First-principles data

With Boltzmann equation in the hybrid HSE06, we obtain for cadmium orthosilicate [Pnma] (temperature: 300) an average lattice thermal conductivity at 300 K from the Boltzmann transport equation (HSE06) of 3.73 W/m·K, a smallest eigenvalue of κ_lat (HSE06, phonon BTE, T = 300 K) of 3.37 W/m·K, a ratio of κL along the most conductive direction to that along the least conductive at 300 K (Boltzmann transport, HSE06) of 1.32, an average phonon linewidth-to-frequency ratio at 300 K from the Boltzmann transport equation with HSE06 of 2.38 % and a fractional contribution of the wave-like channel to κph at T = 300 K (BTE, HSE06 force constants) of 5.45 %.
With Boltzmann equation in the hybrid HSE06, we obtain for ordered Mg0.4Cd0.2Zn0.4Te [I-4m2] (temperature: 300) an average lattice thermal conductivity at 300 K from the Boltzmann transport equation (HSE06) of 6.47 W/m·K, a smallest eigenvalue of κ_lat (HSE06, phonon BTE, T = 300 K) of 4.41 W/m·K, a ratio of κL along the most conductive direction to that along the least conductive at 300 K (Boltzmann transport, HSE06) of 1.70, an average phonon linewidth-to-frequency ratio at 300 K from the Boltzmann transport equation with HSE06 of 1.12 % and a fractional contribution of the wave-like channel to κph at T = 300 K (BTE, HSE06 force constants) of 1.38 %.
With Boltzmann equation in the hybrid HSE06, we obtain for barium fluosilicate [R-3m] (temperature: 300) an average lattice thermal conductivity at 300 K from the Boltzmann transport equation (HSE06) of 2.16 W/m·K, a smallest eigenvalue of κ_lat (HSE06, phonon BTE, T = 300 K) of 1.84 W/m·K, a ratio of κL along the most conductive direction to that along the least conductive at 300 K (Boltzmann transport, HSE06) of 1.52, an average phonon linewidth-to-frequency ratio at 300 K from the Boltzmann transport equation with HSE06 of 2.45 % and a fractional contribution of the wave-like channel to κph at T = 300 K (BTE, HSE06 force constants) of 8.99 %.
With Boltzmann equation in the hybrid HSE06, we obtain for strontium magnesium tungstate [I4/m] (temperature: 300) an average lattice thermal conductivity at 300 K from the Boltzmann transport equation (HSE06) of 2.23 W/m·K, a smallest eigenvalue of κ_lat (HSE06, phonon BTE, T = 300 K) of 2.09 W/m·K, a ratio of κL along the most conductive direction to that along the least conductive at 300 K (Boltzmann transport, HSE06) of 1.20, an average phonon linewidth-to-frequency ratio at 300 K from the Boltzmann transport equation with HSE06 of 4.52 % and a fractional contribution of the wave-like channel to κph at T = 300 K (BTE, HSE06 force constants) of 20.16 %.
Calculations on chalcopyrite silver aluminum ditelluride (temperature: 300) with Boltzmann equation in the hybrid HSE06 yield an average lattice thermal conductivity at 300 K from the Boltzmann transport equation (HSE06) of 1.96 W/m·K, a smallest eigenvalue of κ_lat (HSE06, phonon BTE, T = 300 K) of 1.89 W/m·K, a ratio of κL along the most conductive direction to that along the least conductive at 300 K (Boltzmann transport, HSE06) of 1.06 and an average phonon linewidth-to-frequency ratio at 300 K from the Boltzmann transport equation with HSE06 of 2.22 %.
Calculations on metamunirite (sodium vanadium trioxide) (temperature: 300) with Boltzmann equation in the hybrid HSE06 yield an average lattice thermal conductivity at 300 K from the Boltzmann transport equation (HSE06) of 1.71 W/m·K, a smallest eigenvalue of κ_lat (HSE06, phonon BTE, T = 300 K) of 0.79 W/m·K, a ratio of κL along the most conductive direction to that along the least conductive at 300 K (Boltzmann transport, HSE06) of 4.00, an average phonon linewidth-to-frequency ratio at 300 K from the Boltzmann transport equation with HSE06 of 7.85 % and a fractional contribution of the wave-like channel to κph at T = 300 K (BTE, HSE06 force constants) of 23.76 %.
With Boltzmann equation in the hybrid HSE06, we obtain for GaTiO3 [P-3] (temperature: 300) an average lattice thermal conductivity at 300 K from the Boltzmann transport equation (HSE06) of 13.63 W/m·K, a smallest eigenvalue of κ_lat (HSE06, phonon BTE, T = 300 K) of 11.21 W/m·K, a ratio of κL along the most conductive direction to that along the least conductive at 300 K (Boltzmann transport, HSE06) of 1.32 and an average phonon linewidth-to-frequency ratio at 300 K from the Boltzmann transport equation with HSE06 of 3.18 %.
With Boltzmann equation in the hybrid HSE06, we obtain for Na2HfSi2O7 [P-1] (temperature: 300) an average lattice thermal conductivity at 300 K from the Boltzmann transport equation (HSE06) of 2.19 W/m·K, a smallest eigenvalue of κ_lat (HSE06, phonon BTE, T = 300 K) of 1.97 W/m·K, a ratio of κL along the most conductive direction to that along the least conductive at 300 K (Boltzmann transport, HSE06) of 1.23, an average phonon linewidth-to-frequency ratio at 300 K from the Boltzmann transport equation with HSE06 of 3.54 % and a fractional contribution of the wave-like channel to κph at T = 300 K (BTE, HSE06 force constants) of 20.37 %.
With Boltzmann equation in the hybrid HSE06, we obtain for Sr3Al2N4 [Pnna] (temperature: 300) an average lattice thermal conductivity at 300 K from the Boltzmann transport equation (HSE06) of 3.71 W/m·K, a smallest eigenvalue of κ_lat (HSE06, phonon BTE, T = 300 K) of 2.54 W/m·K, a ratio of κL along the most conductive direction to that along the least conductive at 300 K (Boltzmann transport, HSE06) of 2.32, an average phonon linewidth-to-frequency ratio at 300 K from the Boltzmann transport equation with HSE06 of 1.84 % and a fractional contribution of the wave-like channel to κph at T = 300 K (BTE, HSE06 force constants) of 15.04 %.
With Boltzmann equation in the hybrid HSE06, we obtain for CaSc2Te4 [P2/m] (temperature: 300) an average lattice thermal conductivity at 300 K from the Boltzmann transport equation (HSE06) of 3.70 W/m·K, a smallest eigenvalue of κ_lat (HSE06, phonon BTE, T = 300 K) of 2.09 W/m·K, a ratio of κL along the most conductive direction to that along the least conductive at 300 K (Boltzmann transport, HSE06) of 2.30, an average phonon linewidth-to-frequency ratio at 300 K from the Boltzmann transport equation with HSE06 of 1.92 % and a fractional contribution of the wave-like channel to κph at T = 300 K (BTE, HSE06 force constants) of 3.48 %.
With Boltzmann equation in the hybrid HSE06, we obtain for kyawthuite (bismuth antimonate) [C2/c] (temperature: 300) an average lattice thermal conductivity at 300 K from the Boltzmann transport equation (HSE06) of 7.78 W/m·K, a smallest eigenvalue of κ_lat (HSE06, phonon BTE, T = 300 K) of 6.01 W/m·K, a ratio of κL along the most conductive direction to that along the least conductive at 300 K (Boltzmann transport, HSE06) of 1.78, an average phonon linewidth-to-frequency ratio at 300 K from the Boltzmann transport equation with HSE06 of 1.56 % and a fractional contribution of the wave-like channel to κph at T = 300 K (BTE, HSE06 force constants) of 3.66 %.
Calculations on BaZnGeSe4 [Ama2] (temperature: 300, grain: 20) with Boltzmann equation in the hybrid HSE06 yield an average lattice thermal conductivity at 300 K from the Boltzmann transport equation (HSE06) of 1.59 W/m·K, a smallest eigenvalue of κ_lat (HSE06, phonon BTE, T = 300 K) of 1.06 W/m·K, a ratio of κL along the most conductive direction to that along the least conductive at 300 K (Boltzmann transport, HSE06) of 1.79, an average phonon linewidth-to-frequency ratio at 300 K from the Boltzmann transport equation with HSE06 of 2.22 %, a fractional contribution of the wave-like channel to κph at T = 300 K (BTE, HSE06 force constants) of 5.88 % and a directionally averaged HSE06 κL at 300 K with 20 nm grains of 0.692 W/m·K.
With Boltzmann equation in the hybrid HSE06, we obtain for CdAs2 [I4122] (temperature: 300) an average lattice thermal conductivity at 300 K from the Boltzmann transport equation (HSE06) of 3.46 W/m·K, a smallest eigenvalue of κ_lat (HSE06, phonon BTE, T = 300 K) of 2.71 W/m·K, a ratio of κL along the most conductive direction to that along the least conductive at 300 K (Boltzmann transport, HSE06) of 1.83 and an average phonon linewidth-to-frequency ratio at 300 K from the Boltzmann transport equation with HSE06 of 1.95 %.
Calculations on TiGeO4 [Cmmm] (temperature: 300) with Boltzmann equation in the hybrid HSE06 yield an average lattice thermal conductivity at 300 K from the Boltzmann transport equation (HSE06) of 19.04 W/m·K, a smallest eigenvalue of κ_lat (HSE06, phonon BTE, T = 300 K) of 14.19 W/m·K, a ratio of κL along the most conductive direction to that along the least conductive at 300 K (Boltzmann transport, HSE06) of 1.89, an average phonon linewidth-to-frequency ratio at 300 K from the Boltzmann transport equation with HSE06 of 2.40 % and a fractional contribution of the wave-like channel to κph at T = 300 K (BTE, HSE06 force constants) of 2.56 %.
Calculations on SiSe [Cmc21] (temperature: 300) with Boltzmann equation in the hybrid HSE06+D3 yield an average lattice thermal conductivity at 300 K from the Boltzmann transport equation (HSE06) of 11.48 W/m·K, a smallest eigenvalue of κ_lat (HSE06, phonon BTE, T = 300 K) of 1.67 W/m·K, a ratio of κL along the most conductive direction to that along the least conductive at 300 K (Boltzmann transport, HSE06) of 10.85, an average phonon linewidth-to-frequency ratio at 300 K from the Boltzmann transport equation with HSE06 of 1.20 % and a fractional contribution of the wave-like channel to κph at T = 300 K (BTE, HSE06 force constants) of 0.00 %.
With Boltzmann equation in the hybrid HSE06, we obtain for Mg2ZnS3 [Cc] (temperature: 300) an average lattice thermal conductivity at 300 K from the Boltzmann transport equation (HSE06) of 12.80 W/m·K, a smallest eigenvalue of κ_lat (HSE06, phonon BTE, T = 300 K) of 11.61 W/m·K, a ratio of κL along the most conductive direction to that along the least conductive at 300 K (Boltzmann transport, HSE06) of 1.20 and an average phonon linewidth-to-frequency ratio at 300 K from the Boltzmann transport equation with HSE06 of 0.86 %.
Calculations on rhombohedral BiFeO3 [R3c] (temperature: 300) with Boltzmann equation in the hybrid HSE06 (remark: without scattering by spins) yield an average lattice thermal conductivity at 300 K from the Boltzmann transport equation (HSE06) of 3.40 W/m·K, a smallest eigenvalue of κ_lat (HSE06, phonon BTE, T = 300 K) of 3.13 W/m·K and a ratio of κL along the most conductive direction to that along the least conductive at 300 K (Boltzmann transport, HSE06) of 1.13. In experiments on it, the thermal conductivity is 2.17 W/(m K) (295 K, optothermal Raman thermometry).
With Boltzmann equation in the hybrid HSE06, we obtain for BiMg2MnO6 [P1] (temperature: 300) (remark: without scattering by spins) an average lattice thermal conductivity at 300 K from the Boltzmann transport equation (HSE06) of 7.54 W/m·K, a smallest eigenvalue of κ_lat (HSE06, phonon BTE, T = 300 K) of 5.92 W/m·K and a ratio of κL along the most conductive direction to that along the least conductive at 300 K (Boltzmann transport, HSE06) of 1.46.
With Boltzmann equation in the hybrid HSE06, we obtain for YAlTeO6 [P312] (temperature: 300) an average lattice thermal conductivity at 300 K from the Boltzmann transport equation (HSE06) of 12.61 W/m·K, a HSE06 lattice thermal conductivity along the least conductive direction at 300 K of 10.57 W/m·K, a ratio of κL along the most conductive direction to that along the least conductive at 300 K (Boltzmann transport, HSE06) of 1.29, an average phonon linewidth-to-frequency ratio at 300 K from the Boltzmann transport equation with HSE06 of 0.90 % and a fractional contribution of the wave-like channel to κph at T = 300 K (BTE, HSE06 force constants) of 1.40 %.
With Boltzmann equation in the hybrid HSE06, we obtain for Li5YS4 [Immm] (temperature: 300) an average lattice thermal conductivity at 300 K from the Boltzmann transport equation (HSE06) of 4.23 W/m·K, a smallest eigenvalue of κ_lat (HSE06, phonon BTE, T = 300 K) of 3.26 W/m·K, a ratio of κL along the most conductive direction to that along the least conductive at 300 K (Boltzmann transport, HSE06) of 1.89, an average phonon linewidth-to-frequency ratio at 300 K from the Boltzmann transport equation with HSE06 of 2.85 % and a fractional contribution of the wave-like channel to κph at T = 300 K (BTE, HSE06 force constants) of 6.32 %.
With Boltzmann equation in the hybrid HSE06+D3, we obtain for Ge2Te3 [P-1] (temperature: 300, grain: 20) (remark: relaxed again to an a axis 10% shorter than its try's) an average lattice thermal conductivity at 300 K from the Boltzmann transport equation (HSE06) of 1.11 W/m·K, a smallest eigenvalue of κ_lat (HSE06, phonon BTE, T = 300 K) of 0.74 W/m·K, a ratio of κL along the most conductive direction to that along the least conductive at 300 K (Boltzmann transport, HSE06) of 2.20, an average phonon linewidth-to-frequency ratio at 300 K from the Boltzmann transport equation with HSE06 of 1.70 %, a fractional contribution of the wave-like channel to κph at T = 300 K (BTE, HSE06 force constants) of 7.26 % and a directionally averaged HSE06 κL at 300 K with 20 nm grains of 0.659 W/m·K.
With Boltzmann equation in the hybrid HSE06, we obtain for Cu2GaBS4 [I-4] (temperature: 300) an average lattice thermal conductivity at 300 K from the Boltzmann transport equation (HSE06) of 5.94 W/m·K, a smallest eigenvalue of κ_lat (HSE06, phonon BTE, T = 300 K) of 5.83 W/m·K, a ratio of κL along the most conductive direction to that along the least conductive at 300 K (Boltzmann transport, HSE06) of 1.05, an average phonon linewidth-to-frequency ratio at 300 K from the Boltzmann transport equation with HSE06 of 1.99 % and a fractional contribution of the wave-like channel to κph at T = 300 K (BTE, HSE06 force constants) of 1.97 %.
With Boltzmann equation in the hybrid HSE06, we obtain for ZnBeO2 [Pna21] (temperature: 300) an average lattice thermal conductivity at 300 K from the Boltzmann transport equation (HSE06) of 22.69 W/m·K, a HSE06 lattice thermal conductivity along the least conductive direction at 300 K of 20.4 W/m·K, a ratio of κL along the most conductive direction to that along the least conductive at 300 K (Boltzmann transport, HSE06) of 1.17, an average phonon linewidth-to-frequency ratio at 300 K from the Boltzmann transport equation with HSE06 of 0.90 % and a fractional contribution of the wave-like channel to κph at T = 300 K (BTE, HSE06 force constants) of 2.00 %.
With Boltzmann equation in the hybrid HSE06, we obtain for stannite CuZn2GaSe4 [I-42m] (temperature: 300) an average lattice thermal conductivity at 300 K from the Boltzmann transport equation (HSE06) of 8.48 W/m·K, a smallest eigenvalue of κ_lat (HSE06, phonon BTE, T = 300 K) of 8.10 W/m·K, a ratio of κL along the most conductive direction to that along the least conductive at 300 K (Boltzmann transport, HSE06) of 1.14, an average phonon linewidth-to-frequency ratio at 300 K from the Boltzmann transport equation with HSE06 of 1.40 % and a fractional contribution of the wave-like channel to κph at T = 300 K (BTE, HSE06 force constants) of 2.00 %.
With Boltzmann equation in the hybrid HSE06, we obtain for monoclinic lanthanum(III) phosphate (temperature: 300) an average lattice thermal conductivity at 300 K from the Boltzmann transport equation (HSE06) of 2.94 W/m·K, a smallest eigenvalue of κ_lat (HSE06, phonon BTE, T = 300 K) of 2.44 W/m·K, a ratio of κL along the most conductive direction to that along the least conductive at 300 K (Boltzmann transport, HSE06) of 1.50, an average phonon linewidth-to-frequency ratio at 300 K from the Boltzmann transport equation with HSE06 of 1.95 % and a fractional contribution of the wave-like channel to κph at T = 300 K (BTE, HSE06 force constants) of 10.87 %. Experimentally, it has a thermal conductivity of 3.61 W/(m K) (polycrystal, 298 K, from thermal diffusivity).
With Boltzmann equation in the hybrid HSE06, we obtain for LaCrTeO6 [P-31c] (temperature: 300) (remark: without scattering by spins) an average lattice thermal conductivity at 300 K from the Boltzmann transport equation (HSE06) of 8.33 W/m·K, a smallest eigenvalue of κ_lat (HSE06, phonon BTE, T = 300 K) of 6.55 W/m·K and a ratio of κL along the most conductive direction to that along the least conductive at 300 K (Boltzmann transport, HSE06) of 1.41.
With Boltzmann equation in the hybrid HSE06+D3, we obtain for AlSiS [R-3m] (temperature: 300) an average lattice thermal conductivity at 300 K from the Boltzmann transport equation (HSE06) of 28.70 W/m·K, a smallest eigenvalue of κ_lat (HSE06, phonon BTE, T = 300 K) of 4.57 W/m·K, a ratio of κL along the most conductive direction to that along the least conductive at 300 K (Boltzmann transport, HSE06) of 8.92, an average phonon linewidth-to-frequency ratio at 300 K from the Boltzmann transport equation with HSE06 of 0.52 % and a fractional contribution of the wave-like channel to κph at T = 300 K (BTE, HSE06 force constants) of 0.27 %.
Calculations on NbVO5 [P4/n] (temperature: 300) with Boltzmann equation in the hybrid HSE06 yield an average lattice thermal conductivity at 300 K from the Boltzmann transport equation (HSE06) of 5.23 W/m·K, a smallest eigenvalue of κ_lat (HSE06, phonon BTE, T = 300 K) of 2.68 W/m·K, a ratio of κL along the most conductive direction to that along the least conductive at 300 K (Boltzmann transport, HSE06) of 2.43, an average phonon linewidth-to-frequency ratio at 300 K from the Boltzmann transport equation with HSE06 of 3.14 % and a fractional contribution of the wave-like channel to κph at T = 300 K (BTE, HSE06 force constants) of 8.72 %.
With Boltzmann equation in the hybrid HSE06, we obtain for Sr2MnHfO6 [I4/m] (temperature: 300) (remark: without scattering by spins) an average lattice thermal conductivity at 300 K from the Boltzmann transport equation (HSE06) of 3.96 W/m·K, a smallest eigenvalue of κ_lat (HSE06, phonon BTE, T = 300 K) of 3.80 W/m·K and a ratio of κL along the most conductive direction to that along the least conductive at 300 K (Boltzmann transport, HSE06) of 1.13.
With Boltzmann equation in the hybrid HSE06, we obtain for barium copper tin selenide [Ama2] (temperature: 300) an average lattice thermal conductivity at 300 K from the Boltzmann transport equation (HSE06) of 1.14 W/m·K, a smallest eigenvalue of κ_lat (HSE06, phonon BTE, T = 300 K) of 0.94 W/m·K, a ratio of κL along the most conductive direction to that along the least conductive at 300 K (Boltzmann transport, HSE06) of 1.38, an average phonon linewidth-to-frequency ratio at 300 K from the Boltzmann transport equation with HSE06 of 5.20 % and a fractional contribution of the wave-like channel to κph at T = 300 K (BTE, HSE06 force constants) of 13.16 %.
Calculations on ordered Mg0.5Zn0.5TiO3 [R3] (temperature: 300) with Boltzmann equation in the hybrid HSE06 yield an average lattice thermal conductivity at 300 K from the Boltzmann transport equation (HSE06) of 5.87 W/m·K, a smallest eigenvalue of κ_lat (HSE06, phonon BTE, T = 300 K) of 5.29 W/m·K, a ratio of κL along the most conductive direction to that along the least conductive at 300 K (Boltzmann transport, HSE06) of 1.17, an average phonon linewidth-to-frequency ratio at 300 K from the Boltzmann transport equation with HSE06 of 2.83 % and a fractional contribution of the wave-like channel to κph at T = 300 K (BTE, HSE06 force constants) of 9.93 %.
With Boltzmann equation in the hybrid HSE06, we obtain for copper(II) metavanadate [P-1] (temperature: 300) (remark: without scattering by spins) an average lattice thermal conductivity at 300 K from the Boltzmann transport equation (HSE06) of 4.47 W/m·K, a smallest eigenvalue of κ_lat (HSE06, phonon BTE, T = 300 K) of 2.36 W/m·K and a ratio of κL along the most conductive direction to that along the least conductive at 300 K (Boltzmann transport, HSE06) of 2.76.